Crystal  Symmetry  Case  Method  Remark  Result  expt.
RbGaSbH  P3m1, no. 156  -  r2SCAN meta-GGA  -  unit-cell edge length a 4.396 angstrom; c 6.299 angstrom  -
In2Al2PSb3  P1, no. 1  point defect Bi_Sb (site 2 of 3), 1-in-12 replacement  r2SCAN meta-GGA  -  unit-cell edge length a 4.391 angstrom; lattice constant b 7.578 angstrom; c 7.613 angstrom; ⟨d⟩ from the doped site to its 4 NNs 2.777 angstrom; change in cell volume per atom 0.548 %  -
LaAgCdP2  P3m1, no. 156  -  r2SCAN meta-GGA  -  unit-cell edge length a 4.306 angstrom; c 7.018 angstrom  -
zinc(II) oxide (ZnO)  Pbca, no. 61  -  HSE06 hybrid DFT  -  unit-cell edge length a 5.494 angstrom; lattice constant b 6.452 angstrom; c 5.646 angstrom; density ρ 5.402 g/cm3; average nearest-neighbor distance 1.946 angstrom; separation of the closest pair of atoms 1.946 angstrom  ZnO (zincite, P63mc): density 5.675 g/cm³ (at STP)
NiWO4  P2/c  Al substituting for W, 25% Al  r2SCAN meta-GGA  not the ground state  unit-cell edge length a 4.449 angstrom; lattice constant b 5.504 angstrom; c 4.883 angstrom; ⟨d⟩ from the doped site to its 6 NNs 1.955 angstrom; change in cell volume per atom -6.000 %  -
MnRhNiAl  F-43m, no. 216  -  DFT (PBEsol)  -  unit-cell edge length a 5.862 angstrom; density ρ 8.028 g/cm3; average nearest-neighbor distance 2.538 angstrom; separation of the closest pair of atoms 2.538 angstrom  -
molybdite (molybdenum(VI) oxide)  -  point defect Pd_Mo, doped with 25% palladium  r²SCAN+rVV10  doubtful  unit-cell edge length a 13.47 angstrom; change in cell volume per atom -1.484 %  -
MgCdZn4S6  R3, no. 146  point defect Ga_Cd, 1-in-4 replacement  r2SCAN meta-GGA  -  unit-cell edge length a 6.741 angstrom; c 19.18 angstrom; change in cell volume per atom -0.114 %  -
Sb2S2Te  R3m, no. 160  point defect Bi_Sb (next to 3 S and 3 Te), 1-in-14 replacement  r²SCAN+D3(BJ)  doubtful: the cells may differ in a second way, such as a distortion that only some of them made, so their differences needn't come from the stated change  unit-cell edge length a 4.118 angstrom; c 28.75 angstrom; ⟨d⟩ from the doped site to its 6 NNs 2.977 angstrom; change in cell volume per atom 5.154 %  -
Ba8Sr6Ir  R-3, no. 148  point defect Rb_Ba (12-fold site), 1-in-16 replacement  r2SCAN meta-GGA  -  unit-cell edge length a 11.82 angstrom; c 21.92 angstrom; ⟨d⟩ from the doped site to its 12 NNs 4.528 angstrom; change in cell volume per atom 0.789 %  -
Hg2GeSiAs4  I-4, no. 82  point defect Au_Hg (site 1 of 2), 1-in-8 replacement  r2SCAN meta-GGA  -  unit-cell edge length a 5.947 angstrom; c 11.12 angstrom; ⟨d⟩ from the doped site to its 4 NNs 2.534 angstrom; change in cell volume per atom -0.867 %  -
Ba2NiP  R3m, no. 160  point defect Sr_Ba (site 2 of 2), 1-in-14 replacement  r2SCAN meta-GGA  -  unit-cell edge length a 4.172 angstrom; c 26.01 angstrom; ⟨d⟩ from the doped site to its 6 NNs 3.084 angstrom; change in cell volume per atom -0.993 %  -
EuAu2Ge2  I4/mmm  -  DFT (PBEsol)  -  unit-cell edge length a 4.419 angstrom; c 10.34 angstrom  a = 4.473, c = 10.34 Å (single crystal, single-crystal X-ray diffraction)
MgLa2GeO6  R-3, no. 148  point defect Al_Ge, 1-in-4 replacement  r2SCAN meta-GGA  -  unit-cell edge length a 5.525 angstrom; c 13.29 angstrom; ⟨d⟩ from the doped site to its 6 NNs 1.905 angstrom; change in cell volume per atom -0.203 %  -
ScAg2InO4  P-3m1, no. 164  -  HSE06 hybrid DFT  -  unit-cell edge length a 3.255 angstrom; c 12.48 angstrom; density ρ 6.371 g/cm3; average nearest-neighbor distance 2.095 angstrom; separation of the closest pair of atoms 2.073 angstrom  -
vanadium monoselenide (VSe)  Cmcm, no. 63  point defect Mg_V, 1-in-16 replacement  r2SCAN meta-GGA  -  unit-cell edge length a 3.836 angstrom; lattice constant b 6.404 angstrom; c 6.055 angstrom; ⟨d⟩ from the doped site to its 6 NNs 2.671 angstrom; change in cell volume per atom 0.780 %  -